Simulation summary

When HfZrTiN3 [P3m1] (-2% uniaxial strain along [0001]) is calculated with PBEsol, the average volume per atom is 10.8 A^3/atom.
When LaBiAl2O6 [P4/nbm] is calculated with PBEsol+D3 (remark: doubtful: it includes the strain energy of another functional's geometry), the energy difference ΔE with respect to the I-42m ordered configuration is 3.462 meV atom⁻¹.
We ran rev-vdW-DF2 on hexagonal ordered W0.25Mo0.75Se0.5Te1.5 [P-6m2] and found that its harmonic average of the effective mass of holes over crystal directions is 1.470 m₀, its modulus of rigidity (Hill average) is 32.08 GPa, its Hill-averaged Young's modulus is 76.76 GPa, its single-crystal elastic constant C11 is 139.3 GPa and its single-crystal elastic constant C12 is 31.22 GPa.
We ran HSEsol on rhombohedral Na2TiMoO6 [R3] ((0001) plane strained biaxially by +3%, remaining dimensions unchanged) and found that its calculated lowest direct band-gap energy E_dir is 3.379 eV.
When orthorhombic BaPbZr2O6 [Pmm2] (+2% isotropic strain within the (001) plane) is calculated with r2SCAN, the calculated lowest direct band-gap energy E_dir is 3.877 eV.
We ran PBEsol on C15 ThRu2 (+2% isotropic strain within the (001) plane) (remark: doubtful: the average over energy may be far from the value at the Fermi level itself, and can even change the other way) and found that its average DOS within approximately ±0.2 eV of the Fermi level is 1.182 states/eV per atom.
When hexagonal Au2CuSn3 [P63/mmc] is calculated with TPSS (remark: doubtful: it includes the strain energy of another functional's geometry), the heat of formation is -0.14 eV atom⁻¹.
We ran SevenNet-0+D3(BJ) (machine-learned potential) on trigonal ordered Ga0.625Al0.375Se0.75S0.25 [P3m1] (-1% isotropic strain within the (0001) plane) and found that its average volume per atom is 23.6 A^3/atom.
We ran LDA on cubic CsPbCl3 and found that its average volume per atom is 33.6 A^3/atom. Experimentally, it has a volume of 35.22 Å³/atom (diffraction).
When orthorhombic AlBN2 [Pmmn] is calculated with rev-vdW-DF2, the average volume per atom is 9.5 A^3/atom.
We ran PBEsol on monoclinic Sc3In2AlN6 [C2/m] ((001) plane strained biaxially by -2.4%, remaining dimensions unchanged) (remark: doubtful) and found that its strain energy is 21.48 meV atom⁻¹.
When trigonal HfSi2C3 [P3m1] is calculated with optB88-vdW, the average DOS within approximately ±0.2 eV of the Fermi level is 0.232 states/eV per atom.